chromium difluoride in #14; r2SCAN meta-GGA; spin moment of Cr: 3.09 μB [measured: ordered moment 3.96 μB (distorted rutile, for Cr)]
orthorhombic praseodymium scandium oxide; vdW-DF-cx; volume: 13.0 Å³/atom [measured: volume 13.01 Å³/atom (298 K, diffraction)]
tephroite (manganese(II) orthosilicate); HSE06 hybrid DFT; volume: 11.6 Å³/atom [measured: volume 11.62 Å³/atom (diffraction)]
hydrated lime in #164; MS2; theoretical least direct gap: 4.59 eV
monoclinic samarium orthoniobate; DFT-LDA; formation energy: -3.48 eV/atom
minium (lead tetroxide); r2SCAN meta-GGA; volume: 18.8 Å³/atom [measured: volume 18.20 Å³/atom (293 K, diffraction)]
β-cadmium tellurite; BEEF-vdW; formation energy: -1.13 eV/atom [measured: CdTeO3 (phase not stated): formation enthalpy -645.6 kJ/mol, or -1.338 eV/atom (crystalline)]
thorium monosulphide in #225; DFT-LDA; formation energy: -2.01 eV/atom [measured: formation enthalpy -399.6 kJ/mol (cubic, 298 K)]
rhombohedral arsenic; rVV10; elastic constant C33: 32.4 GPa; elastic constant C44: 26.7 GPa; elastic constant C66: 36.9 GPa [measured: C33 59.11 GPa (295 K, quoted from Pace et al.), C44 22.5 GPa (single crystal, ultrasonic pulse echo), C66 50 GPa (single crystal, ultrasonic pulse echo)]
Heusler CuRh2Sn in #225; revPBE+D3; formation energy: -0.39 eV/atom
yttrium molybdenum oxide (Y2Mo4O15) in #14; rVV10; theoretical band gap: 3.22 eV [measured: optical gap 3.5 eV (roughly, from a Tauc plot for an indirect gap, at an unstated temperature, by diffuse reflectance, on a powder)]
chromium tetraphosphide in #15; AM05; volume: 14.4 Å³/atom